Q: What does GW (G0W0 from PBEsol) give for B1 magnesium sulfide?
A: The calculated band gap Eg is 4.22 eV.

Q: What does RPBE give for Li3Ca3CdPb [R-3m, No. 166]?
A: The calculated band gap Eg is 0.00 eV.

Task: estimate the PBEsol result for AgCrHfS4 [P2/m].
Answer: calculated band gap Eg 0.00 eV

Task: estimate the PBEsol result for Hg4Zn2Se3Te3 [Pm, No. 6].
Answer: calculated band gap Eg 0.00 eV

Task: estimate the revPBE result for Na4PtO4 [I4/m, No. 87].
Answer: calculated band gap Eg 0.00 eV

Task: estimate the r²SCAN result for a 2D sheet of BiScSTe2 (+2% biaxial strain in its plane).
Answer: calculated band gap Eg 1.12 eV

Q: What does GW (G0W0 from PBE) give for Ga2B2N3P [Pmm2, No. 25] (at 2 GPa)?
A: The calculated band gap Eg is 2.45 eV.

Q: What does PBE give for LiY3Pd2Hg2 [R-3m]?
A: The calculated band gap Eg is 0.00 eV.

Q: What does PBE give for Hf4ZrC5 [R-3m] (-1% biaxial strain in the (0001) plane)?
A: The calculated band gap Eg is 0.00 eV.

Task: estimate the HSE06@PBE result for Ge2SiN4 [Pm, No. 6] (+3% biaxial strain in the (001) plane).
Answer: calculated band gap Eg 3.87 eV

Measurements on MgZn3O4 (alloy, P63mc) find a band gap of 3.83 eV (film, optical absorption).
Task: estimate the PBE result for MgZn3O4 [Pmc21] (Pmc21 order with 42% unlike pairs).
Answer: calculated band gap Eg 1.24 eV

Experimentally, unstrained GaAs (zincblende, F-43m) has a band gap of 1.42 eV (300 K, spectroscopic ellipsometry).
Q: What does GW (G0W0 from PBEsol) give for zinc-blende GaAs [F-43m] (-1.5% biaxial strain in the (001) plane)?
A: The calculated band gap Eg is 1.38 eV.

Q: What does HSEsol give for a sheet of TiSSe?
A: The calculated band gap Eg is 1.22 eV.

Task: estimate the mBJ result for YLuO3 [P-3m1, No. 164].
Answer: calculated band gap Eg 5.86 eV

When MgZn2O3 (alloy, P63mc) is measured, the band gap is 3.99 eV (film, optical transmission).
Task: estimate the HSE06@PBE result for MgZn2O3 [I-4m2, No. 119].
Answer: calculated band gap Eg 3.23 eV

Task: estimate the PBE result for Cs4InVP4 [I222, No. 23] (+2.25% shear strain between [010] and [100]).
Answer: calculated band gap Eg 0.23 eV